Calculated properties

Compound & Space group & System & Theory & Remark & Result & expt. \\
\hline
GaAlBi₂ & R3m & - & PBE+D3 & doubtful & electronic density of states near the Fermi level (within about 0.2 eV) 0.051 states/eV per atom & - \\
Ba4As3 & I-43d & -4.5% uniaxial strain along [001] & r2SCAN meta-GGA & - & electronic density of states near the Fermi level (within about 0.4 eV) 0.629 states/eV per atom & - \\
Cu₂CrNiO₄ & P2/c & - & PBE+U & - & E_f -1.40 eV atom⁻¹ & - \\
CdMg₄O₅ & I-4m2 & -0.8% biaxial strain in the (001) plane & SCAN & doubtful & direction-averaged hole mass mh (harmonic mean) 1.602 m_0 & - \\
Cd₂Zn₃S₅ & R3m & -3% biaxial strain in the (11-20) plane, other dimensions held & WC & - & calculated VBM–CBM gap 1.68 eV & - \\
Heusler TiCo₂Sn & - & - & MACE-MPA-0 (machine-learned potential) & - & E_f -0.36 eV atom⁻¹ & formation enthalpy -154 kJ/mol (powder, 298 K, high-temperature direct synthesis calorimetry) \\
Pd₅AuSn₂ & Amm2 & at 4 GPa & SevenNet-0 (machine-learned potential) & - & V/N 16.5 Å3/atom & - \\
bromide of Millon's base & R3m & at 4 GPa & PBE+D4 & - & V/N 22.6 Å3/atom & - \\
LaH₂F & P6/mmm & -3% uniaxial strain along [11-20], other dimensions held & HSE06@PBE & - & calculated direct band gap 3.209 eV & - \\
dicesium selenide & - & two-dimensional (2D) nanosheet & PET-OMat-S (machine-learned potential) & - & average two-dimensional elastic modulus E2D 10.09 N/m & - \\
Sc₃GaN₄ & P4/mmm & - & DFT (PBE) & - & E_f -1.40 eV atom⁻¹ & - \\
La2YTaO7 & Cmmm & - & r2SCAN meta-GGA & - & mass density 6.764 g/cm^3; average nearest-neighbour interatomic distance 2.151 angstrom; unit cell dimension a 7.506 angstrom; unit-cell edge length b 11.02 angstrom; lattice parameter c 3.917 angstrom; mean distance between the yttrium site and the 8 closest atoms 2.512 angstrom & - \\